gold silver antimonide (AuAg₂Sb₂) [Aea2, no. 41] by GGA-PBE -> D(E) averaged from about 0.2 eV below to about 0.2 eV above E_F 0.291 states/eV per atom
zinc-blende FeN [F-43m] by LDA -> D(E) averaged from about 0.2 eV below to about 0.2 eV above E_F 0.635 states/eV per atom, average band velocity magnitude at E_F 3.774 10⁵ m/s
titanium niobium boride (Ti₃NbB₄) [Pm, no. 6] by GGA-PBEsol -> D(E) averaged from about 0.2 eV below to about 0.2 eV above E_F 0.468 states/eV per atom
rock-salt hafnium(IV) carbide [Fm3̄m, no. 225] by optB88-vdW -> D(E) averaged from about 0.2 eV below to about 0.2 eV above E_F 0.135 states/eV per atom, G_VRH 188.3 GPa, Hill Young's modulus E_H 448.4 GPa, elastic modulus C11 513.8 GPa, elastic modulus C12 105.0 GPa, elastic modulus C44 178.3 GPa; vs experiment: shear modulus 195 GPa (room-temperature experiment of Brown et al. 1966), Young's modulus 424 GPa (rock salt), C11 500 GPa (B1 NaCl, 298 K), C12 114 GPa (B1 NaCl, 298 K), C44 180 GPa (B1 NaCl, 298 K)